First-principles data

* Tl2HgSnSe4 in I-42m: HSE06+D3 calculated Eg^dir 0.96 eV, ρ_calc 8.14 g/cm^3, energy above the lowest-energy combination of other phases -27 meV/atom [measured: band gap = 1.26 eV, density = 7.7871 g/cm³ (tetragonal, X-ray density)]
* Mn2NiSn6 in I4/m, No. 87: r2SCAN mean atomic volume 20.2 Å3/atom
* ScOs2 in Fd-3m: r2SCAN ρ_calc 14.22 g/cm^3, energy above the lowest-energy combination of other phases 74 meV/atom, crystal binding energy relative to isolated atoms 7.10 eV atom⁻¹, density of states at the Fermi level 0.99 per eV per atom
* Cs5GdO4 in P42/n, No. 86: PBE mean atomic volume 36.9 Å3/atom
* LaBiS3 in P21/m: HSE06+D3 magnetic moment per atom 0.00 μB per atom
* CuTe2Cl in P21/c, No. 14: r2SCAN+D4 magnetic moment per atom 0.00 μB per atom
* TlTaCl6 in F-43m, No. 216: r2SCAN+rVV10 formation energy from the elements -1.57 eV atom⁻¹
* MnO(OH) in P21, No. 4: r2SCAN+rVV10 ρ_calc 3.99 g/cm^3, energy above the lowest-energy combination of other phases 49 meV/atom, crystal binding energy relative to isolated atoms 4.58 eV atom⁻¹ [measured: MnO(OH) (manganite, P21/c): density = 4.35 g/cm³ (average specific gravity of natural samples)]
* Co3Ni2Rh in C2/m, No. 12: r2SCAN+rVV10 formation energy from the elements 0.01 eV atom⁻¹
* Rb2MgBr4 in I4/mmm, No. 139: r2SCAN+rVV10 magnetic moment per atom 0.00 μB per atom
* Rb2TiF6 in P-3m1, No. 164: r2SCAN formation energy from the elements -3.54 eV atom⁻¹
* Ba2Ag in Fm-3m: r2SCAN mean atomic volume 44.6 Å3/atom
* BeSnF4 in P4/n, No. 85: r2SCAN+rVV10 magnetic moment per atom 0.00 μB per atom
* BaCS3 in Pnma, No. 62: an optimally tuned hybrid (PBE-based) optimally tuned αSR 33.0 %, ⟨r²⟩ − ⟨r⟩² of the Wannier function used for tuning 4.42 Å²
* Zr5Bi3Se in P63/mcm, No. 193, no spin: r2SCAN mean atomic volume 22.7 Å3/atom
* Cs4BSe2I3 in C2/m: r2SCAN ρ_calc 4.06 g/cm^3, energy above the lowest-energy combination of other phases 44 meV/atom, crystal binding energy relative to isolated atoms 3.12 eV atom⁻¹
* YMgPt4B4 in C2, No. 5: r2SCAN bulk modulus K 169 GPa
* RbTaSe3 in Cmc21, No. 36: HSEsol formation energy from the elements -1.08 eV atom⁻¹
* ZrCoSi2 in Cmcm, No. 63: PBE calculated bandgap 0.00 eV
* MnV3O6 in P1, No. 1, transition: Curie: PBE+U linear response, mean field mean-field TC from linear-response exchange parameters 259 K
* Cs2CuF4 in Cmce, No. 64: r2SCAN+rVV10 mean atomic volume 18.8 Å3/atom
* BiI3-type ErI3: optB86b-vdW ρ_calc 5.57 g/cm^3, energy above the lowest-energy combination of other phases -210 meV/atom [measured: density = 5.5 g/cm³ (hexagonal, approximate)]
* LiVAs in P4/nmm: the learned potential PET-OMATPES, at its own relaxed structure and not DFT's MLIP-relaxed volume 15.54 Å3/atom, MLFF-predicted E_form after MLFF relaxation -0.683 eV atom⁻¹, ML-potential decomposition energy (negative if stable, all structures relaxed with the same potential) 18 meV/atom
* BaHgO2 in P63/mmc, No. 194: r2SCAN mean atomic volume 23.5 Å3/atom [measured: BaHgO2 (P6322): volume = 20.59 Å³/atom (diffraction)]
* KTl2PdBr5 in P4/mmm, No. 123: r2SCAN+rVV10 magnetic moment per atom 0.00 μB per atom
* Zr5Si2O4S4 in I4/mmm, No. 139: PBE mean atomic volume 14.7 Å3/atom
* Lu5Mn2O12 in C2/m, No. 12: PBE calculated bandgap 0.00 eV
* Na2Pb2Ge2O7 in P-3: r2SCAN magnetic moment per atom 0.00 μB per atom
* OsSbSe in P21/c, No. 14: r2SCAN+rVV10 formation energy from the elements -0.25 eV atom⁻¹
* LiInBr2 in I4/mcm, No. 140: r2SCAN+rVV10 magnetic moment per atom 0.00 μB per atom
* NaBa2CuO3 in P4/mmm, No. 123: r2SCAN mean atomic volume 19.2 Å3/atom
* BaTe2O7 in P2/c, No. 13: r2SCAN ρ_calc 5.80 g/cm^3, energy above the lowest-energy combination of other phases -10 meV/atom, crystal binding energy relative to isolated atoms 4.20 eV atom⁻¹